Computed values

zinc-blende GaAs (F-43m), at 4 GPa
functional: DFT-PBEsol
single-crystal elastic constant C44: 58.35 GPa
Poisson's ratio (Voigt–Reuss–Hill average): 0.280
longitudinal wave velocity of the polycrystalline aggregate: 5.128 km s⁻¹
polycrystalline transverse sound velocity: 2.835 km s⁻¹
elastic Debye temperature θD: 337.9 K
measured: GaAs (F-43m) at ambient pressure: C44 60.4 GPa, Poisson's ratio 0.24, longitudinal speed of sound 5.15 km/s (acoustic velocity for backward Brillouin scattering), transverse speed of sound 3.35 km/s (300 K); GaAs (zincblende, F-43m) at ambient pressure: Debye temperature 345 K (0 K, from elastic constants)

YGa2 (P6/mmm)
functional: PET-OMAD-S (machine-learned potential)
single-crystal elastic constant C44: 52.54 GPa
Poisson's ratio (Voigt–Reuss–Hill average): 0.203
longitudinal wave velocity of the polycrystalline aggregate: 4.813 km s⁻¹
polycrystalline transverse sound velocity: 2.938 km s⁻¹
elastic Debye temperature θD: 354.9 K

GaP, at 0.5 gigapascals
functional: DFT-PBEsol
single-crystal elastic constant C44: 67.90 GPa
Poisson's ratio (Voigt–Reuss–Hill average): 0.248
longitudinal wave velocity of the polycrystalline aggregate: 6.160 km s⁻¹
polycrystalline transverse sound velocity: 3.568 km s⁻¹
elastic Debye temperature θD: 434.6 K
measured: GaP (F-43m) at ambient pressure: C44 70.3 GPa (quoted from Yogurtcu et al. 1981), Poisson's ratio 0.31 (single crystal), longitudinal speed of sound 6.3 km/s, transverse speed of sound 3.75 km/s; GaP (zincblende, F-43m) at ambient pressure: Debye temperature 456 K

WSiC2 (P3m1)
functional: PET-OMAD-S (machine-learned potential)
single-crystal elastic constant C44: 41.62 GPa
Poisson's ratio (Voigt–Reuss–Hill average): 0.358
longitudinal wave velocity of the polycrystalline aggregate: 6.144 km s⁻¹
polycrystalline transverse sound velocity: 2.890 km s⁻¹
elastic Debye temperature θD: 428.8 K

TiSnC2 (P-4m2)
functional: PET-MAD-S 1.6 (machine-learned potential)
single-crystal elastic constant C44: 70.24 GPa
Poisson's ratio (Voigt–Reuss–Hill average): 0.321
longitudinal wave velocity of the polycrystalline aggregate: 6.477 km s⁻¹
polycrystalline transverse sound velocity: 3.325 km s⁻¹
elastic Debye temperature θD: 453.4 K

alpha-quartz BeF2
functional: PET-OMAD-S (machine-learned potential)
single-crystal elastic constant C44: 29.45 GPa
Poisson's ratio (Voigt–Reuss–Hill average): 0.083
longitudinal wave velocity of the polycrystalline aggregate: 4.602 km s⁻¹
polycrystalline transverse sound velocity: 3.103 km s⁻¹
elastic Debye temperature θD: 448.7 K
measured: BeF2 (amorphous): Poisson's ratio 0.147 (298 K), Debye temperature 390 K (low-temperature limit)

rutile GeO2 (P4_2/mnm)
functional: PET-OMAD-S (machine-learned potential)
single-crystal elastic constant C44: 145.6 GPa
Poisson's ratio (Voigt–Reuss–Hill average): 0.262
longitudinal wave velocity of the polycrystalline aggregate: 8.061 km s⁻¹
polycrystalline transverse sound velocity: 4.577 km s⁻¹
elastic Debye temperature θD: 717.5 K
measured: C44 161.5 GPa (single crystal, ultrasonics), Poisson's ratio 0.256 (rutile, 293 K, Hill average of single-crystal elastic constants, ultrasonic pulse), longitudinal speed of sound 8.56 km/s (rutile, 298 K), transverse speed of sound 4.85 km/s (rutile, polycrystal), Debye temperature 870 K (tetragonal)

Li2CuPb (F-43m), lattice fixed to that of Li2CuSn
functional: DFT (LDA)
single-crystal elastic constant C44: 62.49 GPa
Poisson's ratio (Voigt–Reuss–Hill average): 0.300
longitudinal wave velocity of the polycrystalline aggregate: 4.027 km s⁻¹
polycrystalline transverse sound velocity: 2.151 km s⁻¹
elastic Debye temperature θD: 293.2 K

BaAlGeH (P3m1)
functional: DFT-PBEsol
single-crystal elastic constant C44: 43.65 GPa
Poisson's ratio (Voigt–Reuss–Hill average): 0.188
longitudinal wave velocity of the polycrystalline aggregate: 4.670 km s⁻¹
polycrystalline transverse sound velocity: 2.895 km s⁻¹
elastic Debye temperature θD: 346.4 K

SrMoS4 (I41/a)
functional: PET-OMAD-S (machine-learned potential)
single-crystal elastic constant C44: 14.75 GPa
Poisson's ratio (Voigt–Reuss–Hill average): 0.358
longitudinal wave velocity of the polycrystalline aggregate: 3.879 km s⁻¹
polycrystalline transverse sound velocity: 1.822 km s⁻¹
elastic Debye temperature θD: 209.3 K

3C-SiC (F-43m), at 10 gigapascals
functional: DFT-PBEsol
single-crystal elastic constant C44: 261.2 GPa
Poisson's ratio (Voigt–Reuss–Hill average): 0.198
longitudinal wave velocity of the polycrystalline aggregate: 12.44 km s⁻¹
polycrystalline transverse sound velocity: 7.629 km s⁻¹
elastic Debye temperature θD: 1167 K
measured: SiC (3C (β), F-43m) at ambient pressure: Poisson's ratio 0.14; SiC (3C, F-43m) at ambient pressure: Debye temperature 1200 K; SiC (cubic, F-43m) at ambient pressure: longitudinal speed of sound 11.2 km/s; SiC (phase not stated) at ambient pressure: transverse speed of sound 7.57 km/s (typical polycrystalline ceramic, density 3.16 g/cm3); SiC (β, F-43m) at ambient pressure: C44 256 GPa (single crystal, 298 K)

CsCl-type ScRu
functional: DFT (LDA)
single-crystal elastic constant C44: 48.38 GPa
Poisson's ratio (Voigt–Reuss–Hill average): 0.341
longitudinal wave velocity of the polycrystalline aggregate: 5.606 km s⁻¹
polycrystalline transverse sound velocity: 2.755 km s⁻¹
elastic Debye temperature θD: 370.3 K